Computed values

- CaEu4O5 in I4/m: r²SCAN modulus of rigidity 68 GPa, modulus of elasticity 168 GPa
- Hf2Pd2Au in Cmcm: LDA formation energy from the elements -0.74 eV/atom
- V2Mo2C3 in C2/m: r²SCAN volume 10.6 A^3/atom
- KLuZnTe3 in Cmcm: r²SCAN+rVV10 bulk modulus K 25 GPa
- Ni2CrSe4 in Imma: r²SCAN modulus of rigidity 33 GPa, modulus of elasticity 85 GPa
- 1T-ZrS2 in P-3m1: r²SCAN volume 24.0 A^3/atom
- β-hafnium nitride bromide: r²SCAN+rVV10 bulk modulus K 58 GPa
- RhCu3 in I4/mmm: r²SCAN ρ_calc 10.03 g/cm³, formation energy with respect to competing phases 39 meV atom⁻¹, cohesive energy 4.24 eV/atom, D(E_F) 0.50 per eV per atom
- Y7Zr8RuN16 in P-1: r²SCAN formation energy from the elements -1.81 eV/atom
- Fe7Ir in P-6m2: r²SCAN area fraction of {0001} facets in the Wulff shape 0.8 %
- Bi2Te2S in Pnma: HSE06 computed E_g^dir 0.95 eV [expt.: Bi2Te2S (R-3m): band gap = 0.22 eV (polycrystal, from the Seebeck coefficient against temperature)]
- wurtzite mercuric telluride: r²SCAN+rVV10 net magnetization 0.00 μB/atom
- Ba2O(SeO4) in P21/c: GGA-PBEsol volume 18.4 A^3/atom
- V11Ga8AlC4 in C2, no spin: r²SCAN ρ_calc 6.84 g/cm³, cohesive energy 4.91 eV/atom, D(E_F) 0.501 per eV per atom
- Tl4Bi in R-3m, (0001)-oriented surface: RPBE (remark: relaxed again to a volume 10% larger than its try's) E_ads(H) from RPBE 0.74 eV
- CaMg8Hg7Zn16S32 in P-42m, (101)-oriented surface: r²SCAN surface energy σ 0.48 J m-2